Simulation summary

- MgZn3Se2Te2 in Pm: DFT-LDA calculated smallest valence-to-conduction band gap at the same k-point 0.864 eV
- ScTaSb2Cl2 in P2/m, #10, at 4 GPa: PBE+D3(BJ) calculated band gap Eg 0.00 eV
- rutile MgF2 in P42/mnm, -3.6% biaxial strain in the (001) plane: PBE+D3 (remark: without LO-TO splitting) top zone-centre optical mode 536 1/cm [experiment: unstrained MgF2 (P42/mnm): highest zone-centre phonon 515 cm⁻¹ (polarized Raman scattering at room temperature)]
- PbSrTi2O6 in P4/mmm, #123: DFT (r2SCAN) (remark: doubtful) electron band mass 0.66 m0
- WS2 (tungsten(IV) sulfide), two-dimensional structure: HSE06@PBE calculated band gap Eg 2.44 eV
- GeSb (germanium antimonide) in Fm-3m, #225: DFT (PBE) volume per atom 24.5 A^3/atom
- ordered W0.5Mo0.5O3 in Pm, #6: rVV10 length of lattice vector a 3.876 Å, cell length b 3.746 Å, c 7.289 Å, density 6.063 g/cc, average distance from each atom to its closest neighbor 1.791 Å, conventional unit-cell parameter β 103.4 °
- MgCdZn2S4 in P3m1, +3% uniaxial strain along [0001]: DFT (PBEsol) total energy per atom referenced to zero strain 5.614 meV/atom, longitudinal stress in uniaxial tension (+) or compression (−) 2.874 GPa
- In5AlN4P2 in Cm, +3.6% uniaxial strain along [100]: DFT (PBE) volume per atom 18.2 A^3/atom
- ZrSb2 in Fddd, -2.25% biaxial strain in the (100) plane, other dimensions held: DFT (r2SCAN) mean density of states in a window of roughly ±0.2 eV centred on EF 0.580 states/eV per atom
- rock-salt SrTe in Fm-3m: DFT-LDA isotropic Poisson ratio (VRH) 0.252, longitudinal sound velocity vl (polycrystalline) 3.707 km s⁻¹, polycrystalline shear wave velocity 2.134 km s⁻¹, Debye temperature (elastic) 215.8 K
- BaCoSi in P2_1/c, #14: DFT (PBE) E_form -0.14 eV/atom
- CuFeSe2 (copper iron diselenide) in P-42m, #111, -3% biaxial strain in the (001) plane: DFT (PBEsol) strain perpendicular to the (001) plane 2.941 %
- Ni3ZnSi in Pm-3m, #221: DFT (PBE) E_form 0.29 eV/atom
- MoSSe in P-6m2, #187, P-6m2 order with 5% unlike pairs: DFT-LDA volume per atom 18.2 A^3/atom
- ordered Sn0.25Si0.75O2 in Immm, #71: rigid-ion Morse (force field) volume per atom 9.3 A^3/atom
- SnPt2S6 in P-31m, #162, -2% biaxial strain in the (0001) plane: PBE+D3(BJ) lowest optical phonon frequency at Γ (imaginary shown as negative) 79.21 1/cm
- Ga4NPAs2 in Aem2: DFT (PBEsol) ΔE vs. I-4 order 0.140 meV/atom
- Mg2ZrTiO6 in Fm-3m, #225: DFT (PBE) volume per atom 12.5 A^3/atom
- Li2CrO2F in C2/m, #12: PBE+U largest on-site spin moment 2.900 μ_B
- B2 AlPd: DFT (PBEsol) calculated band gap Eg 0.00 eV
- SiCO4 in C2, #5: DFT (PBE) (remark: doubtful: it includes the strain energy of another functional's geometry) E_form -1.83 eV/atom
- Ga3AlP4 in P-4m2: PET-MAD-S 1.6 (machine-learned potential) E_form -0.58 eV/atom
- Li2AuAgSn2 in P-6m2, +1% biaxial strain in the (0001) plane: DFT-LDA length of lattice vector a 4.679 Å, c 5.906 Å, density 8.246 g/cc, average distance from each atom to its closest neighbor 2.780 Å, minimum first-shell coordination distance d_min of Sn 2.701 Å, longest center-to-vertex distance in the Sn coordination polyhedron 3.083 Å
- SnWS4 in P2/m, #10: rev-vdW-DF2 volume per atom 21.1 A^3/atom
- ilmenite-type nickel titanium trioxide: DFT (PBE) (remark: doubtful) electron band mass 2.52 m0
- BiGe2SbSe5 in P3m1: rev-vdW-DF2 E_form -0.29 eV/atom
- SrAl2ZrO6 in I-42m, #121, at 5 GPa: DFT-LDA calculated smallest valence-to-conduction band gap at the same k-point 2.804 eV
- stannite-type CuZn2InSe4: hybrid DFT (HSE06) calculated smallest valence-to-conduction band gap at the same k-point 1.292 eV
- Li2BiNbO6 in R-3, #148, +0.5% biaxial strain in the (0001) plane: HSE06@PBE calculated smallest valence-to-conduction band gap at the same k-point 2.928 eV
- ordered TiSi0.5Ge0.5 in P-6m2, #187, -1% biaxial strain in the (11-20) plane: DFT (PBEsol) length of lattice vector a 3.464 Å, c 6.401 Å, density 4.841 g/cc, average distance from each atom to its closest neighbor 2.558 Å, minimum first-shell coordination distance d_min of Ti 2.547 Å, longest center-to-vertex distance in the Ti coordination polyhedron 2.594 Å
- NiO in Fm-3m: HSEsol (remark: doubtful) calculated band gap Eg 0.00 eV [experiment: band gap 4.3 eV (rocksalt (cubic))]